Simulation summary

We ran DFT-HSE06 on BaPb2O3 in Imma (in the unit cell of BaSn2O3) and found that its theoretical band gap E_g is 2.04 eV.
We ran AK13 on delafossite ScCuO2 in R-3m and found that its theoretical band gap E_g is 2.71 eV. Experiment gives it an optical gap of 3.88 eV (3-layer polytype, powder, UV-vis absorption spectra).
When stannite Cu2CdSiTe4 ((001) in-plane biaxial strain of +0.5%) is calculated with evGW@r2SCAN, the theoretical band gap E_g is 1.16 eV.
When AlGa2PBi2 in I-4m2 is calculated with DFT-PBEsol, the theoretical band gap E_g is 0.00 eV.
We ran r2SCAN+SOC on Pt2Te in P63/mmc (+4.5% uniaxial deformation along [1-100]) and found that its theoretical band gap E_g is 0.00 eV.
When GaAlBAs3 in P3m1 ((0001) in-plane biaxial strain of -3%) is calculated with LC-ωPBE, the theoretical band gap E_g is 5.47 eV.
When TaNi6Zn in P-6m2 is calculated with HISS, the theoretical band gap E_g is 0.00 eV.
We ran sX-LDA on Ga3Al2Bi3Sb2 in C2 (+2.4% biaxial strain in (001), no Poisson relaxation) and found that its theoretical band gap E_g is 0.00 eV.
When MgBeSi2As4 in I-4 is calculated with SCAN0, the theoretical band gap E_g is 2.60 eV.
We ran DFT-HSE06 on SrPb2S3 in P-3m1 (on the lattice of SrPb2Se3) and found that its theoretical band gap E_g is 1.95 eV.
We ran AK13 on MgCd2Zn5O8 in P3m1 and found that its theoretical band gap E_g is 1.41 eV.
We ran DFT (LDA) on Cd3Hg3Se2S4 in Cm and found that its theoretical band gap E_g is 0.00 eV.
When La3Te2S in P-3m1 (at 2 GPa) is calculated with DFT-r2SCAN, the theoretical band gap E_g is 0.00 eV.
We ran DFT-HSE06 on AlB2N3 in Imm2 (at 6 GPa) and found that its theoretical band gap E_g is 4.47 eV.
When ZnSe in P42/mnm is calculated with DFT-HSE06, the theoretical band gap E_g is 2.56 eV. In the lab, ZnSe (F-43m) shows a band gap of 2.67 eV (300 K, direct).
When KAgPo in P4/nmm is calculated with DFT-HSE06, the theoretical band gap E_g is 0.76 eV.
When HfAs in P4/nmm is calculated with DFT (LDA), the theoretical band gap E_g is 0.00 eV.
We ran DFT-HSE06 on CrGa4 in Im-3m and found that its theoretical band gap E_g is 0.00 eV.
We ran LAK on CrIr3 in Pm-3m ((110) in-plane biaxial strain of +1.5%) and found that its theoretical band gap E_g is 0.00 eV.
When In2AlGaO6 in Cm is calculated with DD-r2SCANH, the theoretical band gap E_g is 5.02 eV.
We ran rVV10 on In2C3N6 in C2/m (in the unit cell of Y2C3N6) and found that its theoretical band gap E_g is 0.25 eV.
When La3Ga2 in I4/mmm is calculated with DFT-PBEsol, the theoretical band gap E_g is 0.00 eV.
We ran DFT (LDA) on YSc2AlN4 in R-3m (at a pressure of 6 GPa) and found that its theoretical band gap E_g is 0.00 eV.
When Mo2Ag2Cu in I4mm is calculated with HISS, the theoretical band gap E_g is 0.00 eV.